Calculated properties

Compound & Symmetry & Case & Method & Result & lab value \\
\hline
Mg1 O8 Pb2 Sn2 Zn7 & P1 & - & r²SCAN+rVV10 & volume 15.4 Å³ per atom & - \\
Ba4 Hf1 O6 & R-3c & - & r²SCAN0 & calculated minimum direct energy gap 5.45 eV; mass density 6.87 g/cm³; decomposition energy (negative if stable) 61 meV/atom & - \\
Be1 Se2 Zn1 & Pna21 & - & DFT (r2SCAN) & mass density 4.88 g/cm³; decomposition energy (negative if stable) 13 meV/atom; cohesive energy (E_coh) 3.46 eV atom⁻¹ & - \\
monoclinic arsenic triselenide & - & - & hybrid DFT (HSE06) & calculated minimum direct energy gap 2.42 eV; calculated band gap including spin-orbit coupling 2.18 eV & band gap = 1.99 eV (an indirect gap, at 10 K, by electroabsorption, on a single crystal); As2Se3 (phase not stated): smallest direct gap = 2.0 eV (single crystal, 300 K, optical absorption) \\
Al1 Be1 Cu1 Hg1 Te4 & P2221 & - & r²SCAN+rVV10 & calculated minimum direct energy gap 1.14 eV & - \\
Al2 O6 Te1 & P-31m & - & DFT (r2SCAN) & mass density 5.53 g/cm³; cohesive energy (E_coh) 5.23 eV atom⁻¹ & - \\
Co4 Fe3 Ge1(001) surface & P4/mmm & slab: large & DFT (r2SCAN) & r²SCAN ΔE_ads(N) -1.37 eV & - \\
Cu1 F3 Hf15 O45 Sr16 & R3 & - & DFT (r2SCAN) & heat of formation -3.59 eV atom⁻¹ & - \\
NaAg3Ge2O6 & P6322 & - & DD-RSH-CAM with spin-orbit coupling & calculated DD-RSH-CAM minimum direct gap minus fundamental gap 0.13 eV & - \\
Ge1 Sn2 Y1 & Cmcm & - & DFT (r2SCAN) & B0 69 GPa & - \\
potassium tetratungstate (K2W4O13) & P-3 & - & DFT (r2SCAN) & heat of formation -2.37 eV atom⁻¹ & - \\
Cs2AgCl3 & Pnma & - & r²SCAN+rVV10, without spin-orbit coupling, averaged at 300 K, over all directions & direction-averaged hole mass 6.23 m_e & - \\
CuInTe2 & I-42d & (110) surface & DFT (r2SCAN) & surface energy 0.35 J/m² & - \\
C5 N4 Np4 Zr5(001) surface & I4/mmm & - & DFT (r2SCAN) & work function Φ 2.71 eV & - \\
NbS2Cl2 & C2/m & (011) surface & r²SCAN+D4 & surface energy 0.24 J/m² & - \\
B2 MgAg & Pm-3m & (110) surface & RPBE & DFT (RPBE) adsorption energy for Cl* -1.45 eV; E_ads of OH (RPBE) -0.95 eV; E_ads(Cl) − E_ads(OH) (RPBE) -0.49 eV & - \\